Simulation summary

crystal & symmetry & case & measured & theory & calculated widest gap in the density of states around E$_F$ [eV] & calculated highest occupied to lowest unoccupied eigenvalue gap [eV] \\
\hline
MoS$_2$Se$_2$W & Pmn2$_1$ & Cr substitutional on W ($\mathrm{Cr_{W}}$), 1 in 4 & MoS2Se2W (alloy, P63/mmc): optical gap 1.74 eV (nanostructure, UV-Vis absorbance) & rVV10 & 0.685 & 0.685 \\